First-principles data

α-AlH3, biaxial ε_∥ = -0.75%, (10-10) plane | GGA-PBEsol (remark: without LO-TO splitting) | highest optical phonon frequency at Γ: 1945 cm⁻¹
Mg7V (Fm-3m) | r²SCAN (remark: not the ground state) | mean density of states in a window of roughly ±0.2 eV centred on E_F: 0.627 states/eV per atom | degree of spin polarisation around E_F: 20.05 % | maximum atom-resolved spin moment: 2.812 μ_B
NiVS4 (P-6m2) | PET-OMat-S (machine-learned potential) (remark: doubtful: it includes the strain energy of another functional's geometry) | formation energy from the elements: -0.43 eV per atom
CdGeN2 (P3m1), +2% biaxial strain in the (10-10) plane | MACE-MPA-0 (machine-learned potential) | strain energy: 7.660 meV/atom | avg. in-plane stress (+ = tension): 4.369 GPa
hexagonal Ag2O (P-3m1), +4.5% biaxial strain in the (0001) plane | PET-MAD-S 1.6 (machine-learned potential) (remark: without LO-TO splitting) | highest optical phonon frequency at Γ: 303 cm⁻¹; vs measured: unstrained Ag2O (Pn-3m): highest zone-centre phonon 540 cm⁻¹ (powder, 300 K, far-infrared absorption)
Zn5Ge3O8 (No. 8) | rev-vdW-DF2 | cell volume per atom: 12.8 Å3/atom
hafnium titanium nitride Hf3TiN4 (No. 139), biaxial ε_∥ = -1.2%, (001) plane | GGA-PBE | unit-cell parameter a: 4.428 Å | c lattice constant: 8.993 Å | crystal density: 12.04 g/cm^3 | average nearest-neighbor distance: 2.214 Å | shortest N nearest-neighbour distance: 2.214 Å | largest N–ligand distance in the first coordination shell: 2.249 Å
titanium vanadium tungsten nitride TiVW2N2 (No. 5) | GGA-PBE | cell volume per atom: 11.7 Å3/atom
3R-MoS2, at a pressure of 1 GPa | PBE+D3(BJ) | relative change in volume ΔV/V_0: -1.878 %
NbSbI (No. 160) | PBE+D3(BJ) | crystal density: 7.166 g/cm^3 | average nearest-neighbor distance: 2.845 Å | unit-cell parameter a: 3.377 Å | c lattice constant: 24.05 Å | average nearest-neighbor distance at the 3-coordinate I site: 2.794 Å
BaHgGeSe4 (No. 40), sheared by +1.8% between the [001] and [010] axes | HSE06@PBE | calculated lowest direct bandgap: 2.219 eV; vs measured: unstrained BaHgGeSe4 (Ama2): band gap 2.49 eV (powder)
intermetallic Ru2PtNi (No. 156) | GGA-PBE | ρ_0λ along c: 7.157 10⁻¹⁶ Ω m²